DFT results

r²SCAN+D3(BJ)-ATM gives Ga2Al2PAs3 in P-4m2, No. 115 (+0.5% biaxial strain in the (001) plane) a hole mass (harmonic mean over directions) of 0.221 m_e.
PBEsol predicts that intermetallic AuCs in Pm-3m, No. 221 has a shear modulus (Hill average) of 8.21 GPa, a Young's modulus (Hill average) of 20.83 GPa, an elastic constant C11 of 22.29 GPa, an elastic constant C12 of 11.36 GPa and an elastic constant C44 of 10.79 GPa.
PBE predicts that intermetallic Ba3MnAg10 in Immm, No. 71 has a volume of 25 Å³ per atom.
PET-MAD-S 1.6+D3(BJ) (machine-learned potential) predicts that the cadmium mercury iodide CdHgI4 in C2/m, No. 12 has a volume of 36 Å³ per atom.
PBEsol predicts that Pb2ZrTiO6 in R3m has a lowest optical phonon at the zone centre (negative if imaginary) of -67.21 cm⁻¹, a mean electronic relative permittivity of 6.916, a long-wavelength refractive index (mean over directions) of 2.630 and a birefringence (extraordinary less ordinary index) of -0.094. As measured, PbZr0.5Ti0.5O3 (alloy, P4mm) has a refractive index of 2.54 (film, ellipsometry at 633 nm). As measured, PbZr0.5Ti0.5O3 (perovskite, P4mm) has an electronic permittivity of 5.64 (film, spectroscopic ellipsometry).
rev-vdW-DF2 predicts that ScGe2SbTe5 in P3m1, No. 156 (+1% uniaxial strain along [11-20], other dimensions held) has a mean distance to the nearest neighbour of 2.929 Å, a shortest distance from Sc to its first shell of neighbours of 2.887 Å and a longest distance from Sc to its first shell of neighbours of 3.032 Å.
PBEsol gives the barium lead hafnium oxide BaPbHf2O6 in P4/mmm, No. 123 (at 5 GPa) a volume of 14 Å³ per atom.
PBE+D3 gives GeSi2N4 in P21/m, No. 11 (-1.6% biaxial strain in the (001) plane) (remark: doubtful) an electron effective mass of 0.56 electron masses.
PET-OMat-S (machine-learned potential) gives the potassium arsenide K4As3 in Cmcm, No. 63 a formation energy of -0.4 eV per atom.
MS2 predicts that intermetallic Hf6CoBi2 in P-62m, No. 189 has a density of states within about 0.2 eV of the Fermi level of 0.629 states/eV per atom.
CHGNet 0.3.0 (machine-learned potential) gives Ga5PAs4 in R3m, No. 160 a volume of 23 Å³ per atom.
PBE gives Ni4N (tetranickel nitride) in Pm-3m, No. 221 (remark: without LO-TO splitting) a highest zone-center phonon of 527 cm⁻¹.
PBE predicts that a 2D slab of copper aluminum iodide CuAlI4 (-0.5% biaxial strain in its plane) (remark: doubtful) has a hole mass (harmonic mean over directions) of 0.827 m_e.
GFN1-xTB (tight binding) gives TaSi3C4 in P3m1, No. 156 an elastic constant C33 of 368.2 GPa and an elastic constant C44 of 63.95 GPa.
PBEsol gives InS (indium(II) sulfide) in Pnnm, No. 58 (remark: doubtful: it relaxed to a cell whose proportions differ from the given one's by over 8%) a theoretical smallest direct gap of 1.380 eV. As measured, InS (Pnnm) has a smallest direct gap of 2.58 eV (orthorhombic, single crystal, 10 K, optical absorption).
PBE+U predicts that Gd2Ta2O7Cl2 in C2/m, No. 12 has a formation energy of -3.4 eV per atom.